Simulation summary

orthorhombic perovskite lead zirconate (space group Pbam), Li interstitial defect / the study of a defect (r²SCAN, against HSE06's band edges) / defect formation energy at mid-gap under the most favorable growth conditions 0.59 eV / interstitial formation energy at mid-gap (elemental reference) -1.42 eV
F$_{72}$In$_{12}$P$_{11}$Ta (space group P$\bar{3}$m1) / DFT (r2SCAN) / E$_{form}$ -2.7 eV/atom
trinickel silicide (Ni$_3$Si) (space group I4/mmm), (213) slab, non-spin-polarized / DFT (r2SCAN) / surface energy σ 2.2 J/m^2
Hf4Rh5Ir (space group C2/m), (510) surface / DFT (r2SCAN) / electron work function 4.4 eV
MgZn3Se4 (space group I-42m) / the study of doping limits (r²SCAN+rVV10, against HSE06's band edges) / CBM energy minus n-type Fermi-level pinning energy -0.01 eV / p-type pinning level E$_{pin}$ − E$_{VBM}$ -0.22 eV
La$_7$O$_{48}$Rb$_{24}$Sb$_{16}$Ti (space group C2/m) / hybrid DFT (HSE06) / calculated band gap 2.2 eV
Ta16GeC8As7 (space group P-6m2) / DFT (r2SCAN) / magnetization M 0.0 μB per atom
Ca$_2$InN (space group Cmcm), neutral In vacancy / DFT (r2SCAN) / vacancy-induced change in total magnetic moment 0.00 Bohr magnetons
Bi$_7$CaHO$_{24}$Zr$_6$ (space group P1), non-spin-polarized / DFT (r2SCAN) / average volume per atom 14 Å³ per atom
AlNiSi (space group F$\bar{4}$3m) / DFT (r2SCAN) / E$_{form}$ -0.5 eV/atom
eta-carbide CFe$_6$W$_6$ / DFT (r2SCAN) / largest site-resolved magnetic moment 2.59 Bohr magnetons / spontaneous magnetization 0.98 T / spin polarization ratio at the Fermi energy (absolute value) 17 % / energy of the lowest non-ferromagnetic order relative to the ferromagnetic state 104 meV per magnetic atom
In$_3$O$_7$W (space group Cmcm) / DFT (r2SCAN) / magnetization M 0.0 μB per atom
Cd$_3$O$_4$Sr (space group C2/m) / hybrid DFT (HSE06) / E$_{form}$ -1.5 eV/atom
Ba$_2$Pd$_7$ (space group R$\bar{3}$m) / DFT (r2SCAN) / incompressibility 98 GPa
DyPt4In4 (space group P63/mmc) / DFT (r2SCAN) / mass density 12.88 g cm⁻³ / formation energy ΔE$_{cp}$ relative to the most competing phases -5 meV per atom / density of states at the Fermi level 0.36 per eV per atom
rock-salt TiC (space group Fm-3m) / DFT (PBEsol) / magnetization M 0.0 μB per atom
Nb$_4$Ru (space group C2/m) / DFT (r2SCAN) / incompressibility 202 GPa
BaCuGa (space group P$\bar{6}$m2) / DFT (r2SCAN) / mass density 5.59 g cm⁻³ / formation energy ΔE$_{cp}$ relative to the most competing phases 111 meV per atom / cohesion energy 3.15 eV/atom / density of states at the Fermi level 0.64 per eV per atom
Sr8Rh3RuO16 (space group I-4) / DFT (r2SCAN) / mass density 5.91 g cm⁻³ / formation energy ΔE$_{cp}$ relative to the most competing phases -12 meV per atom / cohesion energy 5.20 eV/atom / density of states at the Fermi level 0.25 per eV per atom
K2NiF4-type barium orthostannate, (001) slab / DFT (r2SCAN) / E$_{vac}$ − E$_{VBM}$ 3.8 eV
AlO$_3$Ta (space group C2/m) / a calculation of effective masses (r²SCAN on HSE06's structure, without spin-orbit coupling) / electron effective mass for density of states calculations 1.33 mₑ / m*$_{DOS}$,h 3.70 mₑ / direction-averaged hole mass 1.47 mₑ / minimum interband spacing to the next-higher band over near-edge electron states 0.34 eV / effective electron mass m$_n$* in the direction of lowest mass 0.70 mₑ / largest principal value of the conduction-band effective mass tensor 3.02 mₑ
Ca5Al2Sb6 (space group Pbam) / DFT (r2SCAN) / E$_{form}$ -0.9 eV/atom
Ca$_4$O$_5$Zn (space group I4) / a hybrid's calculation of manganese's light (HSE06 ΔSCF on r²SCAN+U's structure, scaled to measurement) / photon energy of Mn(II) emission 1.804 eV
GaSe$_2$ (space group P$\bar{1}$) / DD-r²SCANH with spin-orbit coupling / DD-r²SCANH direct–fundamental gap difference E$_g$,dir − E$_g$ 0.02 eV
CHf$_6$N$_2$ (space group P$\bar{3}$1m), (2$\bar{1}$$\bar{1}$1) slab / DFT (r2SCAN) / electron work function 3.7 eV
ilmenite-type cadmium metagermanate / hybrid DFT (HSE06) / E$_{form}$ -1.5 eV/atom
Zr2V3Ni (space group P63/mmc), (21-30) surface / DFT (r2SCAN) / surface energy σ 2.1 J/m^2
Cu$_2$SSiTe$_3$Zn (space group Cm), Bi atom occupying a Si lattice site / the study of a defect (r²SCAN, along one configuration coordinate) / FWHM of the defect emission band at room temperature 0.21 eV / defect electron-phonon coupling strength (Huang-Rhys S) 7.9
N$_5$Ti$_6$ (space group C2/m) / DFT (PBEsol) / average volume per atom 10 Å³ per atom
LiO$_3$Sc$_2$ (space group Immm) / r²SCAN+rVV10 / magnetization M 0.0 μB per atom
(100)-oriented CePd2Sn2 surface (space group P21/m) / RPBE / RPBE adsorption energy of O -1.64 eV / *CO adsorption energy ΔE from RPBE -0.84 eV / difference in adsorption energy (O minus CO) calculated with the RPBE functional -0.805 eV
xanthiosite (nickel arsenate) (space group P2$_1$/c) / r²SCAN+U / E$_{form}$ -1.4 eV/atom [measured: Ni3(AsO4)2 (phase not stated): formation enthalpy = -1849.3 kJ/mol (298.15 K)]